Simulation summary

formula & space group & system & measured & functional & result \\
\hline
Y2AgGe & Amm2 & - & - & DFT-r2SCAN & density 6.156 g/cm^3; average nearest-neighbor distance 2.914 Å; unit cell dimension a 4.290 Å; lattice parameter b 4.109 Å; unit-cell parameter c 10.97 Å; mean distance d$_{avg}$ of the 9 nearest atoms from the Ge site 3.014 Å \\
rhombohedral NaNbS$_3$ & R-3 & - & - & DFT-r2SCAN & density 3.090 g/cm^3; average nearest-neighbor distance 2.431 Å; unit cell dimension a 6.441 Å; unit-cell parameter c 19.03 Å; average distance from the S site to its first coordination shell 2.338 Å \\
HfTi2Ru & P4/mmm & - & - & DFT-r2SCAN & density 9.210 g/cm^3; average nearest-neighbor distance 2.736 Å; unit cell dimension a 3.099 Å; unit-cell parameter c 7.045 Å; mean distance d$_{avg}$ of the 12 nearest atoms from the Hf site 3.023 Å \\
B2 nickel monoaluminide & - & -1% uniaxial strain along [110] & unstrained NiAl (Pm-3m): density = 5.86 g/cm³ & DFT-r2SCAN & density 6.093 g/cm^3; average nearest-neighbor distance 2.468 Å; minimum first-shell distance around Al 2.468 Å; first-shell Al bond distance (max.) 2.483 Å; avg. transverse strain ε$_T$ 0.257 % \\
tetragonal Cd$_4$SnS$_5$ & I4/mmm & - & - & DFT-r2SCAN & density 5.748 g/cm^3; average nearest-neighbor distance 2.710 Å; unit cell dimension a 3.909 Å; unit-cell parameter c 27.56 Å; mean distance d$_{avg}$ of the 6 nearest atoms from the Cd site 2.755 Å \\
Rb2PdF3I & Amm2 & - & - & DFT-r2SCAN & density 4.641 g/cm^3; average nearest-neighbor distance 2.325 Å; unit cell dimension a 3.958 Å; lattice parameter b 10.61 Å; unit-cell parameter c 7.860 Å; average distance from the I site to its first coordination shell 2.560 Å \\
HfSnGe2O8 & Cm & - & - & DFT-HSE06 & density 6.569 g/cm^3; average nearest-neighbor distance 1.907 Å; unit cell dimension a 10.57 Å; lattice parameter b 3.844 Å; unit-cell parameter c 7.609 Å; lattice parameter β (conventional cell) 111.1 ° \\
monoclinic Co$_2$Ni$_4$Pt$_3$ & C2/m & - & - & DFT-r2SCAN & density 13.79 g/cm^3; average nearest-neighbor distance 2.476 Å; unit cell dimension a 4.594 Å; lattice parameter b 7.905 Å; unit-cell parameter c 6.222 Å; lattice parameter β (conventional cell) 90.58 ° \\
tetragonal Na$_2$YGaS$_4$ & I-4 & - & - & DFT-r2SCAN & density 2.622 g/cm^3; average nearest-neighbor distance 2.454 Å; unit cell dimension a 6.439 Å; mean distance d$_{avg}$ of the 4 nearest atoms from the Y site 2.603 Å \\
Sr2La2O2Te3 & C2/m & - & - & DFT-r2SCAN & density 5.362 g/cm^3; average nearest-neighbor distance 2.569 Å; unit cell dimension a 14.46 Å; lattice parameter b 4.448 Å; unit-cell parameter c 9.805 Å; lattice parameter β (conventional cell) 121.5 ° \\
tetragonal Fe$_3$Cu & I4/mmm & - & - & DFT-r2SCAN & density 8.065 g/cm^3; average nearest-neighbor distance 2.527 Å; unit cell dimension a 3.574 Å; unit-cell parameter c 7.448 Å; mean distance d$_{avg}$ of the 12 nearest atoms from the Fe site 2.563 Å \\
rhombohedral Sr$_2$Cu$_3$Sn & R-3m & - & - & DFT-r2SCAN & density 6.232 g/cm^3; average nearest-neighbor distance 2.947 Å; unit cell dimension a 5.767 Å; unit-cell parameter c 13.45 Å; mean distance d$_{avg}$ of the 12 nearest atoms from the Cu site 3.082 Å \\
tetragonal Mg$_2$Pt & I4/mcm & - & a = 6.334, c = 5.621 Å (cell quoted from ICSD entry 245120) & DFT-r2SCAN & density 7.190 g/cm^3; average nearest-neighbor distance 2.707 Å; unit cell dimension a 6.315 Å; unit-cell parameter c 5.645 Å; mean distance d$_{avg}$ of the 10 nearest atoms from the Pt site 2.730 Å \\
trigonal SrLi$_2$S$_2$ & P-3m1 & - & - & r2SCAN+rVV10 & density 2.729 g/cm^3; average nearest-neighbor distance 2.542 Å; unit cell dimension a 4.126 Å; unit-cell parameter c 6.834 Å; average distance from the Li site to its first coordination shell 2.433 Å \\
tetragonal Sr$_4$CdS$_5$ & I4/mmm & - & - & DFT-r2SCAN & density 3.946 g/cm^3; average nearest-neighbor distance 2.872 Å; unit cell dimension a 4.219 Å; unit-cell parameter c 29.47 Å; mean distance d$_{avg}$ of the 6 nearest atoms from the Cd site 2.912 Å \\
Zn2Si & Fm-3m & +2% biaxial strain in the (001) plane & - & DFT-r2SCAN & density 5.226 g/cm^3; average nearest-neighbor distance 2.541 Å; minimum first-shell distance around Zn 2.541 Å; first-shell Zn bond distance (max.) 2.541 Å; strain along the (001) plane normal -2.544 % \\